Calculated properties

tetragonal Mn3 Pd5 in P4/mmm, alternating spin-up and spin-down (110) planes by r2SCAN => mass density 9.768 g cm⁻³, average distance from each atom to its closest neighbor 2.669 Å
orthorhombic Pb3 Si1 in Pmma by r2SCAN => mass density 7.560 g cm⁻³, average distance from each atom to its closest neighbor 2.790 Å, lattice parameter a 4.607 Å, cell parameter along the b axis 4.561 Å, unit-cell edge length c 13.58 Å, average Pb-site bond length (4 nearest neighbors) 2.896 Å
monoclinic ordered SrMg₀.₅Hg₁.₅ in Cm by r2SCAN => mass density 7.762 g cm⁻³, average distance from each atom to its closest neighbor 3.058 Å, lattice parameter a 11.63 Å, cell parameter along the b axis 5.032 Å, unit-cell edge length c 7.967 Å, β angle of the conventional unit cell 132.7 °
trigonal Co1 Cu1 Ni1 in P3m1 by r2SCAN => mass density 9.141 g cm⁻³, average distance from each atom to its closest neighbor 2.463 Å, lattice parameter a 2.478 Å, unit-cell edge length c 6.188 Å, minimum pair distance r_min around Ni sites 2.456 Å
C2Br3N in Cmc21, at 3 GPa by HSE06+D3 => mass density 3.726 g cm⁻³, average distance from each atom to its closest neighbor 1.588 Å, average distance from the Br site to its first coordination shell 1.926 Å
tetragonal Ba1 S4 Sr1 Ti1 in I4mm by HSE06 => mass density 3.909 g cm⁻³, average distance from each atom to its closest neighbor 2.579 Å, lattice parameter a 4.713 Å, unit-cell edge length c 15.34 Å, average Ti-site bond length (6 nearest neighbors) 2.393 Å
orthorhombic Fe5 Mn1 Pt6 in Cmmm by PBEsol (remark: not the ground state) => mass density 15.40 g cm⁻³, average distance from each atom to its closest neighbor 2.631 Å, lattice parameter a 3.820 Å, cell parameter along the b axis 11.44 Å, unit-cell edge length c 7.424 Å, average Pt-site bond length (12 nearest neighbors) 2.675 Å
triclinic Al1 Cu1 S1 Te1 in P1 by r2SCAN => mass density 4.585 g cm⁻³, average distance from each atom to its closest neighbor 2.362 Å, lattice parameter a 6.888 Å, cell parameter along the b axis 6.897 Å, unit-cell edge length c 8.090 Å
Ti3Ni3PtP4 in Cm by r2SCAN => mass density 6.388 g cm⁻³, average distance from each atom to its closest neighbor 2.343 Å, lattice parameter a 7.782 Å, cell parameter along the b axis 7.821 Å, unit-cell edge length c 6.663 Å, β angle of the conventional unit cell 125.0 °
tetragonal Au1 Fe4 Ti5 in P4/mmm by r2SCAN => mass density 8.100 g cm⁻³, average distance from each atom to its closest neighbor 2.573 Å, lattice parameter a 2.915 Å, unit-cell edge length c 15.92 Å, average Au-site bond length (14 nearest neighbors) 2.991 Å
trigonal Mn1 O6 Pd1 Pt1 in P-31m by r²SCAN+rVV10 (remark: not the ground state) => mass density 7.532 g cm⁻³, average distance from each atom to its closest neighbor 1.978 Å, lattice parameter a 5.221 Å, unit-cell edge length c 8.450 Å
trigonal As2 Hf1 Pb2 Zr3 in P3m1 by r2SCAN => mass density 9.270 g cm⁻³, average distance from each atom to its closest neighbor 2.757 Å, lattice parameter a 3.850 Å, unit-cell edge length c 14.18 Å, average Pb-site bond length (6 nearest neighbors) 3.038 Å
Pb4PSbBr2 in P2/m by r2SCAN => mass density 7.429 g cm⁻³, average distance from each atom to its closest neighbor 3.053 Å, lattice parameter a 7.665 Å, cell parameter along the b axis 4.437 Å, unit-cell edge length c 7.935 Å, β angle of the conventional unit cell 109.0 °
CuGeIn2O5 in P3m1 by r²SCAN+rVV10 => mass density 6.732 g cm⁻³, average distance from each atom to its closest neighbor 2.125 Å, lattice parameter a 3.294 Å, unit-cell edge length c 11.70 Å, average Cu-site bond length (6 nearest neighbors) 2.251 Å
hexagonal Fe3 Sn1 in P6₃/mmc by PBEsol => mass density 9.012 g cm⁻³, average distance from each atom to its closest neighbor 2.497 Å, lattice parameter a 5.351 Å, unit-cell edge length c 4.253 Å, average Sn-site bond length (12 nearest neighbors) 2.696 Å; vs experiment: a = 5.463, c = 4.355 Å (powder X-ray diffraction)
hexagonal Cs1 S2 Sc1 in P6₃/mmc by PBEsol => mass density 4.051 g cm⁻³, average distance from each atom to its closest neighbor 2.792 Å, lattice parameter a 3.828 Å, average Sc-site bond length (6 nearest neighbors) 2.603 Å
tetragonal In7 N1 P6 in I-4m2 by r2SCAN => mass density 4.958 g cm⁻³, average distance from each atom to its closest neighbor 2.484 Å, lattice parameter a 4.098 Å, unit-cell edge length c 40.03 Å, average In-site bond length (4 nearest neighbors) 2.503 Å
Zr3PdNi3Bi4 in Pm by r2SCAN => mass density 10.06 g cm⁻³, average distance from each atom to its closest neighbor 2.675 Å, lattice parameter a 7.060 Å, cell parameter along the b axis 4.306 Å, unit-cell edge length c 7.564 Å, β angle of the conventional unit cell 92.47 °
pyrite-type IrO₂, biaxially strained by -1.5% in the (001) plane by r2SCAN => mass density 12.84 g cm⁻³, average distance from each atom to its closest neighbor 1.991 Å, shortest Ir–neighbor distance in the first coordination shell 1.991 Å, longest Ir bond length in the first coordination shell 2.003 Å, strain perpendicular to the (001) plane 1.475 %; vs experiment: unstrained IrO2 (P42/mnm): density 11.7 g/cm³
trigonal Al4 Au3 Co1 in P-3m1 by r2SCAN => mass density 9.213 g cm⁻³, average distance from each atom to its closest neighbor 2.521 Å, lattice parameter a 3.869 Å, unit-cell edge length c 10.54 Å, average distance from the Al site to its first coordination shell 2.669 Å
rhombohedral C1 N4 Ta5 in R-3m by r2SCAN => mass density 14.92 g cm⁻³, average distance from each atom to its closest neighbor 2.189 Å, lattice parameter a 3.132 Å, average Ta-site bond length (6 nearest neighbors) 2.213 Å
tetragonal Nb5 Se2 in I4/mmm by r²SCAN+D3(BJ) => mass density 7.955 g cm⁻³, average distance from each atom to its closest neighbor 2.731 Å, lattice parameter a 3.348 Å, unit-cell edge length c 23.18 Å, average Se-site bond length (9 nearest neighbors) 2.979 Å
orthorhombic Hf4 Ti1 V1 in Amm2 by r2SCAN => mass density 11.04 g cm⁻³, average distance from each atom to its closest neighbor 2.876 Å, lattice parameter a 3.315 Å, cell parameter along the b axis 4.875 Å, unit-cell edge length c 15.12 Å, average V-site bond length (8 nearest neighbors) 2.861 Å
rhombohedral Co2 Ni3 Zn2 in R3m by PBEsol => mass density 9.005 g cm⁻³, average distance from each atom to its closest neighbor 2.457 Å, lattice parameter a 2.504 Å, unit-cell edge length c 43.25 Å, average Zn-site bond length (12 nearest neighbors) 2.579 Å
orthorhombic Co6 Nb1 Ti5 in Cmmm by PBEsol => mass density 7.335 g cm⁻³, average distance from each atom to its closest neighbor 2.535 Å, lattice parameter a 4.169 Å, cell parameter along the b axis 12.54 Å, unit-cell edge length c 5.942 Å, average distance from the Ti site to its first coordination shell 2.647 Å
triclinic ordered RhAl₀.₆₂₅Ga₀.₃₇₅ in P1, P1 configuration, 50% heteroatomic pairs by r2SCAN => mass density 8.761 g cm⁻³, average distance from each atom to its closest neighbor 2.509 Å, lattice parameter a 6.787 Å, cell parameter along the b axis 6.787 Å, unit-cell edge length c 6.789 Å
CaMgZn2Se4 in Imm2 by HSE06 => mass density 3.796 g cm⁻³, average distance from each atom to its closest neighbor 2.517 Å, lattice parameter a 8.460 Å, cell parameter along the b axis 10.13 Å, unit-cell edge length c 10.43 Å
orthorhombic O6 Pd1 Ta2 in Cmmm by r2SCAN => mass density 8.710 g cm⁻³, average distance from each atom to its closest neighbor 1.969 Å, lattice parameter a 6.727 Å, cell parameter along the b axis 6.835 Å, unit-cell edge length c 9.359 Å
PbF4 in I-43m, at 2 GPa by r²SCAN+D3(BJ) => mass density 7.204 g cm⁻³; vs experiment: PbF4 (tetragonal, I4/mmm) at ambient pressure: density 6.7 g/cm³ (298 K)
cubic Ba2 Li1 O6 Ru1 in Fm-3m by r2SCAN => mass density 6.085 g cm⁻³, average distance from each atom to its closest neighbor 2.104 Å, lattice parameter a 8.054 Å, average Ba-site bond length (12 nearest neighbors) 2.851 Å
PbHg2MgTe4 in R3m by HSE06 => mass density 6.282 g cm⁻³, average distance from each atom to its closest neighbor 2.864 Å, lattice parameter a 4.650 Å, unit-cell edge length c 48.40 Å, average Mg-site bond length (4 nearest neighbors) 2.809 Å
Pb4ZnSe3Te2 in R-3m by HSE06 => mass density 7.931 g cm⁻³, average distance from each atom to its closest neighbor 3.029 Å, lattice parameter a 4.335 Å, unit-cell edge length c 53.51 Å, average Zn-site bond length (6 nearest neighbors) 2.833 Å